compound  space group  theory  cell volume per atom [Å^3/atom]  observed
NaAg2(HF2)F2  #42  r²SCAN  14.3  -
KCoAu3(CN)6  #149  r²SCAN  18.3  volume = 18.54 Å³/atom (diffraction)
Sc-Zr-Rh compound ScZr2Rh  #71  r²SCAN  20.3  -
Ti4Al2ON  #164  r²SCAN  12.9  -